With PBEsol, we obtain for Y2In3GaN6 [#25] (under 4 GPa) a cell length a of 3.279 angstrom, a b of 4.678 angstrom, a length of lattice vector c of 9.769 angstrom, a crystallographic density Dx of 7.492 g/cc and a mean distance to the closest neighbouring atom of 2.278 angstrom.
Calculations on GaAlSb2 [#6] (+0.8% uniaxial strain parallel to [010]) with PBEsol yield a cell length a of 7.487 angstrom, a b of 4.391 angstrom, a length of lattice vector c of 10.61 angstrom, a crystallographic density Dx of 4.861 g/cc, a mean distance to the closest neighbouring atom of 2.654 angstrom and a shortest Ga nearest-neighbour distance of 2.644 angstrom.
With rev-vdW-DF2, we obtain for MoSeTe [#187] a cell length a of 3.416 angstrom, a length of lattice vector c of 13.54 angstrom, a crystallographic density Dx of 7.345 g/cc, a mean distance to the closest neighbouring atom of 2.638 angstrom, a shortest Se nearest-neighbour distance of 2.565 angstrom and a longest center-to-vertex distance in the Se coordination polyhedron of 2.565 angstrom.
With PBE, we obtain for CoNiCu2 [Pmm2] (+1% uniaxial strain along [001]) a cell length a of 2.483 angstrom, a b of 4.217 angstrom, a length of lattice vector c of 4.406 angstrom, a crystallographic density Dx of 8.810 g/cc, a mean distance to the closest neighbouring atom of 2.483 angstrom and a shortest Co nearest-neighbour distance of 2.483 angstrom.
Calculations on Mo2Re2S7Se [#156] ((0001) biaxial strain, ε = +4.5%) with PBE+D3(BJ) yield a cell length a of 3.287 angstrom, a length of lattice vector c of 23.59 angstrom, a crystallographic density Dx of 6.527 g/cc, a mean distance to the closest neighbouring atom of 2.423 angstrom, a shortest Se nearest-neighbour distance of 2.551 angstrom and a longest center-to-vertex distance in the Se coordination polyhedron of 2.551 angstrom.
Calculations on beta-TaNO [P21/c] with LDA yield a cell length a of 4.929 angstrom, a b of 5.003 angstrom, a length of lattice vector c of 5.150 angstrom, a crystallographic density Dx of 11.20 g/cc, a mean distance to the closest neighbouring atom of 2.014 angstrom and a β angle of the conventional unit cell of 99.88 °. Experimentally, TaNO (P21/c) has a = 4.967, b = 5.035, c = 5.183 Å (baddeleyite (monoclinic), 300 K, powder XRD, on the paper's own axes).
With PBE, we obtain for Nb4CN3 [#6] ((100) biaxial strain, ε = -0.5%) a cell length a of 5.382 angstrom, a b of 3.082 angstrom, a length of lattice vector c of 6.015 angstrom, a crystallographic density Dx of 7.374 g/cc, a mean distance to the closest neighbouring atom of 2.058 angstrom and a shortest C nearest-neighbour distance of 2.182 angstrom.
Calculations on Ho3NiGe2 [#62] with PBE yield a cell length a of 11.31 angstrom, a b of 4.147 angstrom and a length of lattice vector c of 11.23 angstrom. Measurements on Ho3NiGe2 (Pnma) find a = 11.299, b = 4.153, c = 11.147 Å (polycrystal, 298 K, powder X-ray diffraction, on the paper's own axes).
With PBEsol, we obtain for AlSi2O6 [#21] ((001) biaxial strain, ε = -2%) a cell length a of 4.995 angstrom, a b of 9.010 angstrom, a length of lattice vector c of 5.956 angstrom, a crystallographic density Dx of 2.220 g/cc, a mean distance to the closest neighbouring atom of 1.623 angstrom and a shortest O nearest-neighbour distance of 1.606 angstrom.
With PBEsol, we obtain for ZrTiMoN3 [P3m1] a cell length a of 3.069 angstrom, a length of lattice vector c of 7.556 angstrom, a crystallographic density Dx of 7.464 g/cc and a mean distance to the closest neighbouring atom of 2.151 angstrom.
With PBE+D3(BJ), we obtain for ZnSn3O4 [#107] (-1% uniaxial strain parallel to [001]) a cell length a of 5.445 angstrom, a length of lattice vector c of 9.121 angstrom, a crystallographic density Dx of 5.963 g/cc, a mean distance to the closest neighbouring atom of 2.102 angstrom, a shortest Zn nearest-neighbour distance of 2.022 angstrom and a longest center-to-vertex distance in the Zn coordination polyhedron of 2.022 angstrom.
With r2SCAN+D3(BJ), we obtain for hexagonal CuSe a cell length a of 3.964 angstrom, a length of lattice vector c of 17.20 angstrom, a crystallographic density Dx of 6.068 g/cc, a mean distance to the closest neighbouring atom of 2.350 angstrom and a shortest interatomic distance involving Cu of 2.288 angstrom. Measurements on it find a = 3.93, c = 17.22 Å (klockmannite) and a density of 5.99 g/cm³ (298 K).
Calculations on Cr2MnSb3 [#164] ((0001) biaxial strain, ε = +1%) with PBEsol yield a cell length a of 4.004 angstrom, a length of lattice vector c of 16.71 angstrom, a crystallographic density Dx of 7.503 g/cc, a mean distance to the closest neighbouring atom of 2.695 angstrom, a shortest Sb nearest-neighbour distance of 2.685 angstrom and a longest center-to-vertex distance in the Sb coordination polyhedron of 2.714 angstrom.
With PBE, we obtain for Ti6Ni7Ga16 [#225] a cell length a of 11.88 angstrom.
With PBE, we obtain for HfTi3Ge2Si6 [#3] (under 12 GPa) a cell length a of 4.797 angstrom, a b of 8.204 angstrom, a length of lattice vector c of 4.911 angstrom, a crystallographic density Dx of 6.258 g/cc, a mean distance to the closest neighbouring atom of 2.539 angstrom and a shortest Si nearest-neighbour distance of 2.523 angstrom.
With PBEsol, we obtain for Ni2Cu3 [R-3m] (+2% uniaxial strain along [0001]) a cell length a of 2.470 angstrom, a length of lattice vector c of 31.15 angstrom, a crystallographic density Dx of 9.325 g/cc, a mean distance to the closest neighbouring atom of 2.470 angstrom, a shortest Cu nearest-neighbour distance of 2.470 angstrom and a longest center-to-vertex distance in the Cu coordination polyhedron of 2.556 angstrom.
With r2SCAN, we obtain for Hg4SSeTe2 [#156] (+0.8% uniaxial strain parallel to [0001]) a cell length a of 4.460 angstrom, a length of lattice vector c of 29.53 angstrom, a crystallographic density Dx of 7.631 g/cc, a mean distance to the closest neighbouring atom of 2.707 angstrom, a shortest Se nearest-neighbour distance of 2.692 angstrom and a longest center-to-vertex distance in the Se coordination polyhedron of 2.719 angstrom.
Calculations on 3C-SiC ((111) biaxial strain, ε = +2%) with PBEsol yield a cell length a of 4.408 angstrom, a crystallographic density Dx of 3.110 g/cc, a mean distance to the closest neighbouring atom of 1.890 angstrom, a shortest C nearest-neighbour distance of 1.890 angstrom, a longest center-to-vertex distance in the C coordination polyhedron of 1.915 angstrom and a strain perpendicular to the (111) plane of -0.416 %. In experiments on unstrained SiC (3C, F-43m), a = 4.36 Å (300 K) and the density is 3.2 g/cm³ (300 K).
Calculations on RuCo3Si4 [R3] (-2% biaxial strain in the (0001) plane) with PBEsol yield a cell length a of 6.192 angstrom, a length of lattice vector c of 7.928 angstrom, a crystallographic density Dx of 7.384 g/cc, a mean distance to the closest neighbouring atom of 2.293 angstrom, a shortest Ru nearest-neighbour distance of 2.341 angstrom and a longest center-to-vertex distance in the Ru coordination polyhedron of 2.758 angstrom.
Calculations on IrAl3 [#194] with PBE yield a cell length a of 4.297 angstrom, a length of lattice vector c of 7.793 angstrom, a crystallographic density Dx of 7.280 g/cc and a mean distance to the closest neighbouring atom of 2.523 angstrom. In experiments on it, c = 7.756 Å (Na3As type).
With PBEsol, we obtain for Ag2CuSn [#11] a cell length a of 4.881 angstrom, a b of 4.575 angstrom, a length of lattice vector c of 6.012 angstrom, a crystallographic density Dx of 9.847 g/cc, a mean distance to the closest neighbouring atom of 2.741 angstrom and a β angle of the conventional unit cell of 90.20 °.
Calculations on Be3CdO4 [#6] ((001) biaxial strain, ε = +1.5%) with PBEsol yield a cell length a of 4.630 angstrom, a b of 2.861 angstrom, a length of lattice vector c of 5.821 angstrom, a crystallographic density Dx of 4.383 g/cc, a mean distance to the closest neighbouring atom of 1.668 angstrom and a shortest Cd nearest-neighbour distance of 2.155 angstrom.
With rev-vdW-DF2, we obtain for 3R-WS2 [#160] a cell length a of 3.172 angstrom, a length of lattice vector c of 18.54 angstrom, a crystallographic density Dx of 7.643 g/cc, a mean distance to the closest neighbouring atom of 2.416 angstrom and a shortest interatomic distance involving W of 2.416 angstrom. In experiments on it, a = 3.16, c = 18.45 Å (3R) and the density is 7.73 g/cm³ (3R).
Calculations on CuCoNbO4 [P4122] with PBE+U yield a cell length a of 6.285 angstrom and a length of lattice vector c of 9.080 angstrom.